Computed values

- MgFe2Y3 (P4/mmm): DFT-PBEsol (remark: without LO-TO splitting) maximum zone-center phonon frequency (no LO-TO splitting) 212 1/cm
- CuAuCs4As2 (C2/m): DFT-r2SCAN (remark: without LO-TO splitting) maximum zone-center phonon frequency (no LO-TO splitting) 263 1/cm
- lithia (Li2O) (P4_2/mnm): r2SCAN+D3(BJ)-ATM (remark: without LO-TO splitting) maximum zone-center phonon frequency (no LO-TO splitting) 729 1/cm; vs experiment: Li2O (antifluorite, Fm-3m): highest zone-centre phonon = 520 cm⁻¹ (powder, Raman spectroscopy)
- ordered In0.5Ga0.5As (Pmc2_1): DFT-PBEsol (remark: without LO-TO splitting) maximum zone-center phonon frequency (no LO-TO splitting) 253 1/cm
- PdCoZr4 (P4/mmm): DFT-PBEsol (remark: without LO-TO splitting) maximum zone-center phonon frequency (no LO-TO splitting) 224 1/cm
- Lu2C3N6 (R32): DFT-PBEsol (remark: without LO-TO splitting) maximum zone-center phonon frequency (no LO-TO splitting) 2069 1/cm; vs experiment: Lu2C3N6 (R-3c): highest zone-centre phonon = 2080 cm⁻¹ (infrared)
- TiMo7 (P4/mmm): SevenNet-l3i5 (machine-learned potential) (remark: without LO-TO splitting) maximum zone-center phonon frequency (no LO-TO splitting) 213 1/cm
- NiIrSi (P4_2/mmc): GAM (remark: without LO-TO splitting) maximum zone-center phonon frequency (no LO-TO splitting) 450 1/cm
- SiGe (R-3m): DFT-r2SCAN (remark: without LO-TO splitting) maximum zone-center phonon frequency (no LO-TO splitting) 490 1/cm; vs experiment: Si0.5Ge0.5 (diamond-type random alloy, Fd-3m): highest zone-centre phonon = 490 cm⁻¹ (film, 300 K, Raman scattering)
- Al2BP3 (I-4m2), applied [001]–[110] shear of +2.25%: DFT-r2SCAN (remark: without LO-TO splitting) maximum zone-center phonon frequency (no LO-TO splitting) 650 1/cm
- BiAlGaSb (Cc), applied [001]–[010] shear of +4.5%: PET-OMat-S (machine-learned potential) (remark: without LO-TO splitting) maximum zone-center phonon frequency (no LO-TO splitting) 297 1/cm
- Co2NiAl3 (C2/m), -4.5% biaxial strain in the (001) plane: DFT-r2SCAN (remark: without LO-TO splitting) maximum zone-center phonon frequency (no LO-TO splitting) 466 1/cm